Cu3V2Ti2 (No. 156) by DFT (r2SCAN) => V/N 13.4 Å^3/atom
C4H11NO2 (No. 14) by r²SCAN+D3(BJ) => lattice constant c 10.25 Å, ρ_calc 1.294 g cm⁻³, nearest-neighbor distance averaged over all atoms 1.083 Å, conventional unit cell angle β 123.5 °, minimum first-shell coordination distance d_min of C 1.090 Å, first-shell C bond distance (max.) 1.529 Å
Sc3Lu3P2As3Sb (No. 8) by PET-MAD-S 1.6 (machine-learned potential) (remark: without LO-TO splitting) => highest-frequency Γ mode without LO–TO splitting 299 cm-1
Pd3CoGe2Si2 (No. 99), at the lattice parameters of PtPd3Ge2Si2 by DFT-PBEsol => nearest-neighbor distance averaged over all atoms 2.438 Å, avg. NN distance at the Co site (10 neighbors) 2.661 Å
H8TiAs2F6 (No. 164) by HSE06+D3 => calculated minimum direct energy gap 7.076 eV
GaCr (No. 221), uniaxial strain ε = -1.6% along [111] by MS0 => mean density of states in a window of roughly ±0.4 eV centred on EF 0.446 states/eV per atom, maximum site-projected spin moment 3.419 μB
Re4Fe7RhSi4 (P-43m) by DFT (r2SCAN) => mean density of states in a window of roughly ±0.4 eV centred on EF 0.694 states/eV per atom, spin polarization ratio near the Fermi energy 36.74 %, VRH shear modulus G 62.67 GPa, E_Hill 174.4 GPa, stiffness matrix element C11 297.9 GPa, stiffness matrix element C12 252.2 GPa
SiH3F (No. 14), +2.25% shear deformation between [001] and [010] by HSE06+D3 => nearest-neighbor distance averaged over all atoms 1.504 Å, minimum first-shell coordination distance d_min of H 1.472 Å, first-shell H bond distance (max.) 1.475 Å
HfSTe (No. 10) by rev-vdW-DF2 => formation energy -1.26 eV per atom
Ti3Bi4O12 (No. 139) by r²SCAN0 => calculated band-gap energy 3.94 eV [observed: Ti3Bi4O12 (phase not stated): band gap = 2.9 eV (photocatalyst sample)]
V2MgO4 (No. 63) by DFT (r2SCAN) => ρ_calc 4.713 g cm⁻³, nearest-neighbor distance averaged over all atoms 1.994 Å, a 2.836 Å, lattice parameter b 9.597 Å, lattice constant c 9.846 Å, avg. NN distance at the V site (6 neighbors) 2.021 Å [observed: V2MgO4 (spinel, Fd-3m): density = 4.246 g/cm³ (X-ray density)]
SnH2F2 (No. 15) by rev-vdW-DF2 => hole effective mass mh* harmonically averaged over directions 1.890 m_e
orthorhombic SrSnO3 (Pnma) by rigid-ion Morse (force field) => V/N 13.4 Å^3/atom [observed: volume = 13.13 Å³/atom (diffraction)]
chalcopyrite CuGaSe2 (I-42d), +1.6% biaxial strain in the (110) plane by SevenNet-0 (machine-learned potential) => V/N 23.0 Å^3/atom [observed: unstrained CuGaSe2 (I-42d): volume = 21.76 Å³/atom (293 K, diffraction)]
CaRb2Br4 (No. 139) by PET-OMat-S (machine-learned potential) => stiffness matrix element C44 4.71 GPa, isotropic Poisson ratio (VRH) 0.297, longitudinal sound speed in the polycrystalline material 2.794 km/s, S-wave velocity of the polycrystalline material 1.501 km/s, θD^el 145.1 K
Cr3Si-type PtV3, uniaxial strain ε = -3% along [111] by DFT (LDA) => calculated band-gap energy 0.00 eV [observed: unstrained PtV3 (Pm-3n): band gap = 0 eV (a metal, no gap)]
β-W, uniaxial strain ε = +1% along [111] by SevenNet-l3i5 (machine-learned potential) => strain energy per atom 0.954 meV/atom, uniaxial stress (tension positive) 1.862 GPa
HgRb4P2 (No. 166) by DFT (r2SCAN) => CBM effective mass 0.30 m_e
TiMgO3 (No. 63) by DD-RSH-CAM => calculated band-gap energy 4.51 eV [observed: TiMgO3 (geikielite, R-3): band gap = 3.7 eV]
PdTiSi (No. 62) by mBEEF => V/N 14.5 Å^3/atom
Pt2S3Te (P-1) by DFT-PBEsol => a 6.214 Å, lattice parameter b 6.387 Å, lattice constant c 7.346 Å, ρ_calc 8.525 g cm⁻³, nearest-neighbor distance averaged over all atoms 2.427 Å, minimum first-shell coordination distance d_min of Pt 2.376 Å
PbSi6CGe6 (No. 8), biaxially strained by +1% in the (001) plane by DFT (r2SCAN) => V/N 20.7 Å^3/atom
GdRbSeS (No. 10), at the lattice parameters of CsGdSeS by SevenNet-l3i5+D3(BJ) (machine-learned potential) => VRH shear modulus G 18.88 GPa, E_Hill 46.03 GPa, isotropic Poisson ratio (VRH) 0.219, longitudinal sound speed in the polycrystalline material 3.315 km/s, S-wave velocity of the polycrystalline material 1.989 km/s, θD^el 209.1 K
Sc4PTe4 (No. 87) by DFT-PBEsol => formation energy -1.22 eV per atom